{"formula": "NiTaO4", "sg": "I41md", "case": "gap: G0W0, wavelength: 365, period: 100, width: 30, height: 150", "xc": "Meep, on r2SCAN with the gap of VASP's G0W0 from r2SCAN", "wire-grid polarizer extinction ratio at 365 nm [dB]": 9.4, "transmission of the wire grid at 365 nm [%]": 78}
{"formula": "trigonal YAlTeO₆", "sg": "P3̄1c", "xc": "r2SCAN", "density ρ [g/cm^3]": 5.30, "formation energy with respect to competing phases [meV/atom]": -14, "energy of cohesion [eV/atom]": 5.60}
{"formula": "chalcopyrite CuBSe2", "sg": "I-42d", "xc": "an independent-particle absorption spectrum (r2SCAN, shifted to HSE06's gap)", "theoretical maximum solar cell efficiency for a film 50 nm thick [%]": 1.4, "calculated optical absorption edge minus bandgap [eV]": 0.66}
{"formula": "D022 vanadium trialuminide", "sg": "I4/mmm", "measured": "formation enthalpy = -111 kJ/mol (at 298 K, by calorimetry)", "xc": "r2SCAN", "ΔEf [eV/atom]": -0.34}
{"formula": "monoclinic Sr₅Si₂N₆", "sg": "C2/c", "xc": "DD-r2SCANH with spin-orbit coupling", "calculated band-gap energy [eV]": 3.08}
{"formula": "tetragonal Ta₂Ga₅", "sg": "P4/mbm", "xc": "r2SCAN", "average volume per atom [Å³ per atom]": 16.9}
{"formula": "monoclinic Cd₂Sn₂Sb₃P", "sg": "C2", "xc": "HSE06", "calculated direct gap Eg^dir [eV]": 0.34}
{"formula": "monoclinic In₂Sn", "sg": "C2/m", "xc": "vdW-DF3-opt2", "density ρ [g/cm^3]": 7.16, "formation energy with respect to competing phases [meV/atom]": 8, "total DOS at the Fermi energy [per eV per atom]": 0.49}
{"formula": "Mg2In6Sn", "sg": "P-1", "xc": "linear response in r2SCAN", "electron-phonon coupling constant λ": 1.03}
{"formula": "cubic barium tin oxide", "sg": "Pm3̄m", "case": "(100) facet", "xc": "r2SCAN+rVV10", "surface formation energy [J m-2]": 1.42}
{"formula": "orthorhombic ordered Mg₀.₅Zn₀.₅S", "sg": "Pmn2₁", "xc": "r2SCAN+rVV10", "aa component of the lattice thermal conductivity tensor at 300 K (BTE with r2SCAN force constants) [W/m·K]": 17.45, "r2SCAN lattice thermal conductivity κL in the b direction at 300 K from the phonon Boltzmann equation [W/m·K]": 12.55, "c-axis phonon thermal conductivity κph at T = 300 K (Boltzmann transport equation, r²SCAN meta-GGA) [W/m·K]": 14.89, "MFP below which phonons contribute 50% of κ_lat at 300 K (r²SCAN, BTE) [nm]": 126.9, "κL (avg., isotopically pure, 300 K, r2SCAN-BTE) [W/m·K]": 15.55, "τ_4ph⁻¹/τ_tot⁻¹ for heat-carrying modes (r2SCAN-BTE, T = 300 K) [%]": 9.0}
{"formula": "MnFe5Ge3", "sg": "P-31m", "xc": "r2SCAN", "modulus of rigidity [GPa]": 32, "E [GPa]": 88}